Crystal & Symmetry & System & Functional & Remark & Result & measured \\
\hline
Au-Ag-In compound Au$_3$Ag$_2$In$_2$ & P-1 & (0 0 1) surface plane, t$_{film}$ = 6.6 Å & MS-B86bl & doubtful & density of electronic states g(E) within roughly 0.2 eV on either side of the Fermi level 0.369 states/eV per atom & - \\
Ti-Rh compound TiRh$_3$ & Pm-3m & bismuth on the titanium site (Bi$_{\mathrm{Ti}}$), doped with 11.1% bismuth & optPBE-vdW & - & density of electronic states g(E) within roughly 0.4 eV on either side of the Fermi level 0.882 states/eV per atom & - \\
ErPt$_2$ Laves phase & - & tantalum on the erbium site (Ta$_{\mathrm{Er}}$), 1/8 substitution & PET-OMat-S (machine-learned potential) & not the ground state & energy of substitution 3.02 eV & - \\
titanium rhodium nickel boride (Ti$_2$Rh$_4$Ni$_2$B) & I4/mmm & - & r2SCAN & - & unit-cell edge length a 5.547 Å; c-axis lattice parameter 7.374 Å; crystal density 9.302 g/cc; mean nearest-neighbor separation 2.136 Å; shortest nearest-neighbor distance 1.918 Å & - \\
Ru-Rh compound RuRh$_3$ & Pm-3m & neutral vacancy on the ruthenium sublattice (V$_{\mathrm{Ru}}$), cell size N$_{atoms}$ = 32 & HSEsol & - & density of electronic states g(E) within roughly 0.4 eV on either side of the Fermi level 0.862 states/eV per atom & - \\
Rh-Pt-Pd compound RhPt$_8$Pd$_2$ & C2/m & - & PBEsol & without LO-TO splitting & ω$_{max}$(Γ) 203 1/cm & - \\
α-Ga2O3 & R-3c & Pt substituting for Ga, 1 in 16 & r2SCAN & - & unit-cell edge length a 5.013 Å; c-axis lattice parameter 13.51 Å; doped-site bond distance d$_{avg}$, averaged over the 6 nearest neighbours 2.109 Å; volume change per atom 1.645 % & - \\
Mg-Pt-In compound MgPt$_2$In & P4/mmm & - & HSE06 & - & density of electronic states g(E) within roughly 0.4 eV on either side of the Fermi level 0.229 states/eV per atom & - \\
Sr-Mg-Au-Ga compound SrMg$_2$AuGa & I4mm & (1 0 0) surface plane, t$_{film}$ = 4.4 Å & PBEsol & - & density of electronic states g(E) within roughly 0.2 eV on either side of the Fermi level 0.639 states/eV per atom & - \\
PdPtSeTe$_3$ & P3m1 & ultrathin sheet, 1-layer slab & r2SCAN+D3(BJ) & doubtful & density of electronic states g(E) within roughly 0.2 eV on either side of the Fermi level 0.599 states/eV per atom & - \\
molybdenum telluride (MoTe$_2$) & P-6m2 & ultrathin sheet, 2 layers thick & LDA & - & orientationally averaged effective hole mass (harmonic average) 0.702 m_e & - \\
magnesium lead manganese oxide (Mg$_2$PbMnO$_6$) & R3 & indium on the magnesium site (In$_{\mathrm{Mg}}$) (site 1 of 2), 1/8 substitution & HSE06 & - & theoretical largest energy gap near the Fermi level 2.099 eV; theoretical E$_{LUMO}$ − E$_{HOMO}$ 0.000 eV; largest atomic spin magnetic moment 3.162 Bohr magnetons & - \\
nickel zinc carbide (Ni$_6$Zn$_2$C) & Fm-3m & neutral vacancy on the zinc sublattice (V$_{\mathrm{Zn}}$), pure-element reservoirs, 36-atom supercell & r2SCAN & - & E$_{form}$ 2.47 eV & - \\
hafnium vanadium hydride (HfV$_2$H$_4$) & I4$_1$/a & nickel on the vanadium site (Ni$_{\mathrm{V}}$), doped with 12.5% nickel & HISS+SOC & - & density of electronic states g(E) within roughly 0.4 eV on either side of the Fermi level 0.200 states/eV per atom & - \\
Mo-Pt compound MoPt & Pmma & (1 1 0) surface plane, t$_{film}$ = 8.1 Å & r2SCAN & - & work function 4.54 eV & - \\
tungsten phosphide (WP$_2$) & C2/m & bismuth on the phosphorus site (Bi$_{\mathrm{P}}$) (6-fold site), 1/24 substitution & PET-OMat-S (machine-learned potential) & - & energy of substitution 3.09 eV & - \\
NbO & Pm-3m & W substituting for Nb, 4.17% W & BEEF-vdW & - & density of electronic states g(E) within roughly 0.4 eV on either side of the Fermi level 0.458 states/eV per atom & - \\
ytterbium gold silicide (YbAu$_2$Si$_2$) & I4/mmm & (1 0 0) surface plane, t$_{film}$ = 8.5 Å & HSE06 & doubtful & density of electronic states g(E) within roughly 0.2 eV on either side of the Fermi level 0.278 states/eV per atom & - \\
Co2Pd3Ni & Cm & Zn substituting for Ni, 1 in 6 & HSE06 & doubtful: the cells may be in different spin or electronic states, so their differences needn't come from the stated change & total magnetization of the cell 37.45 Bohr magnetons; largest atomic spin magnetic moment 2.485 Bohr magnetons & - \\
bismuth gallium oxide (BiGaO$_3$) & P2$_1$/c & (0 0 1) surface plane, t$_{film}$ = 11.3 Å & HISS+SOC & - & theoretical E$_{gap}$ 4.41 eV & - \\
W-Co-Pt compound WCoPt & Imm2 & - & HSE06 & doubtful: it includes the strain energy of another functional's geometry & formation energy 0.12 eV per atom & - \\
GeSi$_7$Ti$_6$Zr$_2$ & Cm & neutral vacancy on the zirconium sublattice (V$_{\mathrm{Zr}}$), cell size N$_{atoms}$ = 32 & r2SCAN & - & density of electronic states g(E) within roughly 0.4 eV on either side of the Fermi level 0.453 states/eV per atom & - \\
Ag$_2$CsHfRbSe$_4$ & P2 & bismuth on the hafnium site (Bi$_{\mathrm{Hf}}$), 1/4 substitution & LDA & - & total magnetization of the cell 1.002 Bohr magnetons; largest atomic spin magnetic moment 0.116 Bohr magnetons & - \\
LaZn2Ga2 & Fmmm & - & AM05 & - & density of electronic states g(E) within roughly 0.4 eV on either side of the Fermi level 0.340 states/eV per atom & - \\
WSn3S5Se3 & Cm & As substituting for S (site 1 of 3), 1 in 10 & r2SCAN & - & energy of substitution 1.47 eV & - \\
orthorhombic N$_2$SiZn & Pna2$_1$ & iron on the silicon site (Fe$_{\mathrm{Si}}$), doped with 25% iron & vdW-DF-cx & - & total magnetization of the cell 4 Bohr magnetons; largest atomic spin magnetic moment 3.120 Bohr magnetons & - \\
strontium manganese iron oxide (Sr$_3$MnFeO$_7$) & I4mm & nitrogen on the oxygen site (N$_{\mathrm{O}}$) (next to 1 Fe and 1 Mn), 1/28 substitution & r2SCAN & - & density of electronic states g(E) within roughly 0.4 eV on either side of the Fermi level 0.113 states/eV per atom; spin polarization near the Fermi level 48.71 %; largest atomic spin magnetic moment 3.138 Bohr magnetons & - \\
CsLaTe2 & R3m & (11-20) surface, 11.7 Å film & r2SCAN+SOC & doubtful: it includes the strain energy of another functional's geometry & surface energy 0.43 J m-2 & - \\
S$_5$Sc$_5$Si & C2/m & - & MACE-MPA-0 (machine-learned potential) & - & Debye temperature from elastic constants 494.6 K & - \\
yttrium copper silicide (YCuSi) & Pmmm & neutral vacancy on the copper sublattice (V$_{\mathrm{Cu}}$), cell size N$_{atoms}$ = 24 & PBEsol & - & density of electronic states g(E) within roughly 0.4 eV on either side of the Fermi level 0.526 states/eV per atom & - \\
VN & I41md & - & SevenNet-0 (machine-learned potential) & - & average volume per atom 8.6 Å^3/atom & VN (Fm-3m): volume = 8.79 Å³/atom (diffraction) \\
Hf$_3$S$_9$TeZr$_2$ & Cm & ultrathin sheet, 2 layers thick & HSE06+D3 & - & cleavage energy 0.24 J m-2 & - \\